Simulation summary

HgPbTe2 [Amm2] was studied in r2SCAN+rVV10 (remark: doubtful), where its avg. Fermi velocity vF equals 4.620 10⁵ m/s.
Ba3Sn5 [Cmcm] ((001) plane strained biaxially by +2%) was studied in PBEsol+D3, where its volume per atom equals 34.0 Å3/atom. When unstrained Ba3Sn5 (Cmcm) is measured, the volume is 34.51 Å³/atom (diffraction).
Within MACE-MPA-0 (machine-learned potential), Fe5Ni2PdPt2 [P4/mmm] (+2.4% biaxial strain in (100), no Poisson relaxation) is found to have a strain energy of 21.26 meV/atom and a mean in-plane stress σ∥ (positive = tensile) of 10.26 GPa.
AsCd4CsN2 [P4/mmm] was studied in optPBE-vdW, where its volume per atom equals 23.4 Å3/atom.
ordered HfS0.5Se1.5 [Pm] was studied in rev-vdW-DF2, where its formation energy per atom equals -1.44 eV/atom.
Within HSE12, AlLaO3 [Imma] (using the LaVO3 cell parameters) is found to have a calculated lowest direct band-gap energy E_dir of 5.761 eV. Experimentally, unstrained AlLaO3 (R-3c) has a band gap of 5.6 eV (single crystal, optical measurement).
Mg2MnN3 [P-1] (-2% uniaxial strain along [001]) was studied in SOGGA11, where its net magnetic moment μ equals 0.00 μB per atom.
AuFeSb4 [P2/m] was studied in BEEF-vdW, where its N(E) within ~0.2 eV of EF equals 0.546 states/eV per atom.
Within rVV10, C6H4ClNO [P21] (remark: doubtful) is found to have an electron effective mass of 2.60 m_e.
C18H15BrF3NO [P1] was studied in DD-RSH-CAM, where its calculated lowest direct band-gap energy E_dir equals 6.393 eV.
CuInSn [P4mm] (at a pressure of 2 GPa) was studied in DFT (PBEsol), where its cell length a equals 3.151 Å, its c-axis length equals 11.89 Å, its mass per unit volume equals 8.355 g/cm^3, its ⟨dNN⟩ equals 2.860 Å, its shortest Cu–neighbor distance in the first coordination shell equals 2.779 Å and its longest Cu bond length in the first coordination shell equals 3.583 Å.
CrGa [Fd-3m] was studied in HISS, where its calculated bandgap energy equals 0.00 eV.
Sc2S3 [R-3m] was studied in r2SCAN+D3(BJ), where its median of the energy distribution of optical transitions equals 4.885 eV.
Within DFT (PBEsol), L12 Pd3Ti ((111) plane strained biaxially by +2.4%) (remark: doubtful: the average over energy may be far from the value at the Fermi level itself, and can even change the other way) is found to have a N(E) within ~0.2 eV of EF of 0.626 states/eV per atom and an avg. Fermi velocity vF of 1.995 10⁵ m/s.
B4CCl6O [R3m] (sheared by +1.5% between the [0001] and [11-20] axes) was studied in HSE06+D3, where its calculated lowest direct band-gap energy E_dir equals 5.471 eV, its strain energy equals 0.035 meV/atom and its shear stress component equals 0.036 GPa.
Within HSE06 hybrid DFT, beta-O3Pu2 (+2.4% [11-20] uniaxial strain) (remark: doubtful) is found to have a calculated bandgap energy of 1.61 eV.